First-principles data

Crystal, Space group, Case, experimental value, Functional, Remark, Result
AgAl3Bi2Te2 (silver aluminum bismuth telluride), P-4m2, -, -, PET-MAD-S 1.6 (machine-learned potential), -, frequency of the lowest Γ-point optical mode (negative values denote imaginary frequencies) 34.67 cm-1; isotropic average of the lattice thermal conductivity tensor at 300 K 4.561 W/(m K); κph(300 K) perpendicular to the c axis 5.521 W/(m K); κL along the c axis at 300 K 2.639 W/(m K); Tr(κL)/3 at 300 K with zero isotopic mass variance 4.591 W/(m K)
GeClBr, C2/m, at 4 GPa, -, DFT (LDA), -, frequency of the lowest Γ-point optical mode (negative values denote imaginary frequencies) 57.89 cm-1
Ba2SrTe3, P-3m1, -, -, DFT-PBEsol, -, frequency of the highest optical mode at Γ in the computed cell 141.4 cm-1
CaSr3Zn2, P4mm, -, -, SevenNet-0 (machine-learned potential), -, bulk modulus B0 17 GPa
LaAu2Pb2 intermetallic, I4/mmm, -, -, DFT-PBEsol, without LO-TO splitting, top zone-centre optical mode 145 cm-1
rutile TiO2, P42/mnm, -, -, DFT-r2SCAN, doubtful: two programs disagree under PBEsol, frequency of the lowest Γ-point optical mode (negative values denote imaginary frequencies) 76.94 cm-1
Mo2TaW2N5 (molybdenum tantalum tungsten nitride), P3m1, -, -, OFR2, -, DOS near EF (about ±0.2 eV) 0.452 states/eV per atom
Mg2YCu2 intermetallic, I4/mmm, on the lattice of Mg2YPd2, -, DFT-PBEsol, -, frequency of the lowest Γ-point optical mode (negative values denote imaginary frequencies) 111.1 cm-1
AgHS, Aem2, +0.75% biaxial strain in the (100) plane, -, HSE06+D3, -, "theoretical minimum direct energy gap 3.621 eV; strain energy per atom 0.104 meV atom⁻¹; average in-plane normal stress (+ tensile, − compressive) 0.140 GPa"
TiSe, Pm-3m, -, -, DFT (LDA), -, DOS near EF (about ±0.4 eV) 0.833 states/eV per atom
FeSi-type manganese silicide, -, +1.5% biaxial strain in the (001) plane, unstrained MnSi (P213): volume = 11.84 Å³/atom (diffraction), DFT-r2SCAN, -, cell volume per atom 12.1 A^3/atom
rock-salt lanthanum monoantimonide, Fm-3m, -, -, rev-vdW-DF2, -, DOS near EF (about ±0.4 eV) 0.184 states/eV per atom
Ag2ZnI4 (silver zinc iodide), I-4, -, -, SevenNet-0 (machine-learned potential), -, "C44 6.81 GPa; Voigt-Reuss-Hill Poisson ratio ν_VRH 0.295; longitudinal wave velocity of the polycrystalline aggregate 1.948 km/s; speed of sound (shear waves, polycrystal) 1.050 km/s; Debye temperature from elastic constants 104.2 K"
LaNbS4 (lanthanum niobium sulfide), C2/c, -, -, DFT-HSE06, -, theoretical band gap Eg 1.16 eV
CuZnInSe3, Cm, -, -, DFT (LDA), without LO-TO splitting, top zone-centre optical mode 236 cm-1
Nb2Pd intermetallic, P4/nmm, at 2 GPa, -, DFT-r2SCAN, -, cell volume per atom 16.8 A^3/atom
AlBiO3 (aluminum bismuth oxide), C2/m, -, -, DFT-HSE06, -, theoretical minimum direct energy gap 4.257 eV
VTaNbIr intermetallic, F-43m, -, -, PET-OMAD-S (machine-learned potential), -, isotropic shear modulus μ (Hill approximation) 97.78 GPa; modulus of elasticity (Hill average) 256.2 GPa; C11 365.8 GPa; C12 154.8 GPa; C44 92.94 GPa; Voigt-Reuss-Hill Poisson ratio ν_VRH 0.310
KCN, Pmmn, -, -, DFT-HSE06, -, cell volume per atom 23.1 A^3/atom
TiCu2Al intermetallic, P2/m, -, -, SevenNet-l3i5 (machine-learned potential), without LO-TO splitting, top zone-centre optical mode 390 cm-1
α-elemental boron, R-3m, +1.2% biaxial strain in the (0001) plane, unstrained B (phase not stated): static permittivity = 13 (at 0.5 MHz), r2SCAN+D4, -, total (electronic + ionic) dielectric constant 9.2
CdZn3Se2Te2, Cm, +1.2% biaxial strain in the (001) plane, -, DFT-r2SCAN, -, theoretical band gap Eg 1.05 eV
Ti6Nb3NiPd2 intermetallic, Cmmm, -, -, optB88-vdW, -, DOS near EF (about ±0.4 eV) 1.071 states/eV per atom
Zr2Zn2AlIn3 intermetallic, Fmmm, -, -, DFT-PBEsol, -, cell volume per atom 18.8 A^3/atom